Simulation summary

Compound  Symmetry  Case  experiment  Theory  Remark  Result
Ba2ScRuO6  Fm-3m  -  ordered moment = 2.04 μB (for Ru, 3 K, neutron powder diffraction)  DFT-r2SCAN  not the ground state  density of states N(E) averaged over approximately EF ± 0.4 eV 0.058 states/eV per atom; spin polarisation in the vicinity of the Fermi level 63.44 %; maximum atom-resolved spin moment 1.988 μB
silver carbonate  P6̄  C-site In (site 3 of 3), 1 in 6  undoped Ag2CO3 (monoclinic, P21/m): band gap = 2.36 eV (powder, UV-vis diffuse reflectance)  DFT-HSE06  doubtful: it relaxed to a cell whose proportions differ from the given one's by over 8%  calculated maximum bandgap in the neighbourhood of the Fermi energy 1.260 eV; calculated E_gap (HOMO-LUMO) 0.069 eV; total spin moment ms of the cell 1 μB; maximum atom-resolved spin moment 0.070 μB
ordered In₀.₂₅Ga₀.₁₂₅Al₀.₆₂₅N  Cm  neutral N vacancy defect (site 8 of 8), 32-atom cell  -  DFT-PBEsol  doubtful: the moment doesn't fit the electron count, so bands are partly filled on this k-mesh  total spin moment ms of the cell 0.555 μB; maximum atom-resolved spin moment 0.044 μB
Al1 B1 In1 P3  Pmn2₁  -  -  r2SCAN+SOC  -  harmonic mean of the directional hole effective masses 0.286 m_0
Al1 Cu2 Se4 Zn1  I4̄2m  Al-site Si, 1 in 4  -  DFT-HSE06  -  ΔE_sub 0.64 eV
ordered Ta₀.₅Nb₀.₅SiP  P4mm  P-site S (next to 4 Nb, 4 P and 1 Ta), 1 in 16  -  DFT-PBEsol  -  density of states N(E) averaged over approximately EF ± 0.4 eV 0.234 states/eV per atom
Sc3ZrCo8  R3m  Cd substituting for Sc (next to 12 Co, 1 Sc and 3 Zr), 1 in 9  -  DFT-r2SCAN  -  cell parameter a 4.881 angstrom; unit-cell parameter c 23.94 angstrom; change in cell volume per atom 5.179 %
Ca2ZnGa7  P-4m2  neutral Zn-on-Ga antisite (site 1 of 5), 30-atom cell  -  DFT-HSE06  -  density of states N(E) averaged over approximately EF ± 0.4 eV 0.209 states/eV per atom
Co1 Ga1 Pt1 Ti1  -  (100) thin film, about 10 Å thick, with Al for the outermost Ga  -  BEEF-vdW  -  density of states N(E) averaged over approximately EF ± 0.2 eV 0.724 states/eV per atom
Pd6Sb2P  P-62m  (10-10) surface, 6.0 Å film  -  DFT-PBEsol  -  surface energy σ 0.95 J/m^2
Cl6 K3 Sc1  R3̄  Sc-site Pb, 1 in 4  -  DFT-PBEsol  -  ΔE_sub 5.74 eV
Ir1 La2 O6 Zn1 (010)  P2₁/c  11.5 Å film  -  DFT-PBEsol  -  surface energy σ 1.33 J/m^2
Cl6 Na1 Rb2 Rh1  P3̄m1  -  -  PET-OMat-S (machine-learned potential)  -  mean atomic volume 30.2 Å³/atom
C4 Sc2 Ta3 (001)  C2/m  20.6 Å film  -  r2SCAN+SOC  -  density of states N(E) averaged over approximately EF ± 0.2 eV 0.309 states/eV per atom
Mn1 O6 Pb1 Zn2  R3  -  -  DFT-PBEsol  -  E_f -1.35 eV per atom
Au5 Ba2 Ga1 (100)  I4mm  13.0 Å film  -  DFT-HSE06  doubtful: the cells may differ in a second way, such as a distortion that only some of them made, so their differences needn't come from the stated change  work function 3.76 eV